Simulation summary

## palladium ditelluride (P-3m1)
DFT-PBE results
electronic density of states near the Fermi level (within about 0.2 eV): 0.478 states/eV per atom
average electron speed at the Fermi level: 6.663 10⁵ m/s
direction-averaged Drude plasma frequency: 5.409 eV
in-plane Drude plasma frequency: 5.568 eV
ω_p ∥ c: 5.074 eV
product of resistivity and electron mean free path, averaged over directions: 13.67 10⁻¹⁶ Ω m²
experimental value: plasma energy 4.5 eV (roughly, in the basal plane, at a low temperature, from the optical conductivity's spectral weight, on a single crystal), plasma energy 4.5 eV (in the basal plane, 10 K, infrared reflectivity)

## AsCa₂Cl (R-3m)
PET-OMAD-S (machine-learned potential) results
minimum optical phonon frequency ω_min at the Γ point (imaginary modes negative): 82.36 cm⁻¹

## thallium bismuth sulfide (R-3m), P = 6 GPa
DFT (LDA) results
volume: 23.0 Å^3/atom
experimental value: TlBiS2 (R-3m) at ambient pressure: volume 26.59 Å³/atom (295 K, diffraction)

## L12 Co₃Ta (Pm-3m), ε_[001] = +2%, uniaxial
DFT-PBE results
electronic density of states near the Fermi level (within about 0.2 eV): 1.020 states/eV per atom
average electron speed at the Fermi level: 2.403 10⁵ m/s
strain energy per atom: 3.862 meV per atom
uniaxial stress σ (positive in tension): 5.048 GPa

## AlB2-type YB2 (P6/mmm), at 3 GPa
DFT-PBEsol results
volume: 11.6 Å^3/atom
experimental value: YB2 (P6/mmm) at ambient pressure: volume 11.98 Å³/atom (diffraction)

## AlBN₂ (R3m), ε_biax = -0.8% in the (0001) plane
DFT-PBEsol results
lattice parameter a: 2.824 angstrom
lattice constant c: 14.06 angstrom
mass per unit volume: 3.376 g/cm3
average nearest-neighbour interatomic distance: 1.637 angstrom
shortest B nearest-neighbour distance: 1.518 angstrom
maximum first-shell bond length around boron: 1.518 angstrom

## t-zirconium dioxide, +3% uniaxial deformation along [110], cell otherwise fixed
mBJ results
remark: doubtful
hole effective mass (harmonic mean over directions): 1.545 mₑ

## HfN₂Ti (P4/mmm)
DFT-PBEsol results
bulk elastic modulus: 291 GPa

## CsCl-type CdLa (Pm-3m), P = 2 GPa
revTPSS results
electronic density of states near the Fermi level (within about 0.2 eV): 1.217 states/eV per atom
average electron speed at the Fermi level: 3.498 10⁵ m/s

## CsCl-type TlY (Pm-3m)
DFT-PBE results
bulk elastic modulus: 56 GPa

## B₆Hf₂Lu (R-3m)
PET-OMAD-S (machine-learned potential) results
Voigt–Reuss–Hill shear modulus: 203.1 GPa
VRH-averaged elastic modulus E: 479.5 GPa
Γ-point frequency of the computational cell's topmost phonon branch: 774.8 cm⁻¹
energy of mixing ΔE_mix (reference states: LuB₂ and HfB₂, both in space group P6/mmm): 0.966 meV per atom
Poisson's ratio ν_H in the Hill approximation: 0.181
longitudinal acoustic velocity (polycrystalline average): 6.896 km/s

## α-germanium monotelluride (R3m), ε_biax = +1.6% in the (0001) plane
DFT-PBEsol results
elastic tensor component C33: 55.35 GPa
elastic tensor component C44: 19.10 GPa
strain energy per atom: 4.051 meV per atom
average in-plane stress (tensile positive): 1.539 GPa
Poisson's ratio ν_H in the Hill approximation: 0.265
longitudinal acoustic velocity (polycrystalline average): 3.397 km/s
experimental value: unstrained GeTe (R3m): longitudinal speed of sound 3.3 km/s (polycrystal, resonant ultrasound spectroscopy); unstrained GeTe (rhombohedral, R3m): Poisson's ratio 0.25 (ceramic, 300 K, derived from ultrasonic sound velocities)

## C15 HfW₂ (Fd-3m), ε_[111] = -0.5%, uniaxial
PET-OMAD-S (machine-learned potential) results
volume: 17.9 Å^3/atom
experimental value: unstrained HfW2 (Fd-3m): volume 18.08 Å³/atom (diffraction)

## AlCTi₂ MAX phase, P = 15 GPa
DFT (LDA) results
volume: 12.2 Å^3/atom

## GeSiSn₂ (P-4m2)
MS2 results
calculated minimum vertical band gap: 0.423 eV

## SSeZn₂ (P-4m2), ε_biax = -3% in the (001) plane
DFT-PBE results
volume: 21.8 Å^3/atom